At the r²SCAN+rVV10 level, PbGe$_{3}$S$_{4}$ [Pm, no. 6] (on the lattice of PbGe3Se4) shows a conduction-band effective mass of 0.39 m_0.

According to GGA-PBE, Pd$_{3}$PtGe$_{2}$Si$_{2}$ [Amm2, no. 38] has an electronic DOS in a window of about ±0.2 eV centered on the Fermi energy of 0.231 states/eV per atom.

At the GGA-PBE level, ordered Na$_{0.5}$Li$_{0.5}$H [P4/mmm, no. 123] shows a cell volume per atom of 11.5 A^3/atom.

In experiments on Sr2TiO4 (I4/mmm), the highest zone-centre phonon is 578 cm⁻¹ (powder, Raman). According to rigid-ion Morse (force field), Ruddlesden-Popper distrontium titanate [I4/mmm, no. 139] (remark: without LO-TO splitting) has a highest-frequency Γ mode without LO–TO splitting of 691 cm^-1.

At the GW (G0W0@PBE) level, ordered Hf$_{0.5}$Zr$_{0.5}$S$_{2}$ [P2/m, no. 10] shows a calculated E$_{g}$^dir of 1.724 eV.

At the HSE06 hybrid DFT level, SnCs$_{4}$PBr$_{3}$ [P-6m2, no. 187] shows a calculated bandgap of 0.00 eV.

According to GGA-PBE, Co$_{3}$Mo$_{3}$B [Fd-3m, no. 227] has a net magnetic moment μ of 0.37 μ_B/atom.

According to MACE-MPA-0 (machine-learned potential), Cu$_{4}$Pt [Immm, no. 71] has an isotropic shear modulus μ (Hill approximation) of 55.26 GPa and a polycrystalline Young's modulus (Hill) of 148.3 GPa.

According to r2SCAN meta-GGA, SbAgSn2Al2 [P-6m2] (remark: doubtful: it includes the strain energy of another functional's geometry) has a formation enthalpy of 0.30 eV per atom.

According to GGA-PBE, ZnNi$_{2}$Fe$_{3}$Nd [P6$_{3}$/mmc, no. 194] has a unit-cell parameter a of 4.892 Å and a c-axis lattice parameter of 19.76 Å.

At the GGA-PBE level, SnIn$_{6}$Au$_{2}$ [P-3m1, no. 164] (P3m1 order with 17% unlike pairs) shows a calculated bandgap of 0.00 eV.

According to vdW-DF-C09, InGa$_{2}$SbAs$_{2}$ [P3m1, no. 156] has a lowest optical phonon frequency at Γ (imaginary shown as negative) of 27.78 cm^-1.

According to GGA-PBE, MnLi$_{2}$Cl$_{4}$ [Fmmm, no. 69] has a formation enthalpy of -1.52 eV per atom.

According to GGA-PBEsol, GaAl2As3 [P3m1] (+1.6% uniaxial strain along [1-100], other dimensions held) has an average nearest-neighbor distance of 2.465 Å, a shortest bond length from As to its first coordination sphere of 2.462 Å and a first-shell As bond distance (max.) of 2.482 Å.

According to GGA-PBEsol, MgCdSeTe [Pmm2] has a harmonic mean of the directional hole effective masses of 0.293 m_0.

According to PBE0, CsGeI$_{2}$Br [Pmmm, no. 47] (+2% uniaxial strain along [100]) has a calculated E$_{g}$^dir of 3.227 eV.